1. Cd2CuZnO4 in P-42m: LDA+U net magnetic moment μ 0.13 μ_B/atom
2. Al1 Mg1 Mn2 Sc1 in I-4m2, tetragonal: GGA-PBEsol net magnetic moment μ 0.42 μ_B/atom
3. Ga1 Mn2 Ti1 in Fm-3m, cubic, under biaxial strain of +2.4% in the (001) plane: r²SCAN+rVV10 (remark: doubtful) net magnetic moment μ 1.21 μ_B/atom
4. Cr1 Ir3 in Pm-3m, cubic, uniaxially strained by +3% along [111]: r²SCAN net magnetic moment μ 0.34 μ_B/atom
5. Co1 Cr1 Ta2 in Fm-3m, cubic, lattice fixed to that of Ta2CrRu: GAM net magnetic moment μ 0.28 μ_B/atom
6. As1 Ba1 Fe1 O6 in P312, trigonal, lattice fixed to that of BaRuAsO6: LDA (VWN) net magnetic moment μ 0.33 μ_B/atom
7. L12 VPt3: GGA-PBEsol net magnetic moment μ 0.31 μ_B/atom; vs lab value: saturation moment per atom = 0.025 μB (4.2 K, high-field magnetization to 150 kOe)
8. Sr2TiRuO6 in I4/m, at 5 GPa: GGA-PBEsol net magnetic moment μ 0.19 μ_B/atom
9. Mo2Co3Pt in P-6m2: HSE net magnetic moment μ 1.06 μ_B/atom
10. CoMn7 in Fm-3m: PBEsol+SOC (remark: doubtful) net magnetic moment μ 0.00 μ_B/atom
11. Ni3 Pt1 in R-3m, rhombohedral: LDA (VWN) net magnetic moment μ 0.53 μ_B/atom; vs lab value: Ni0.75Pt0.25 (alloy): saturation moment per atom = 0.44 μB
12. Au2 Mg1 Mn1 N2 Pt4 in I4/mmm, tetragonal, lattice fixed to that of MgMnNi4Au2N2: HISS net magnetic moment μ 0.39 μ_B/atom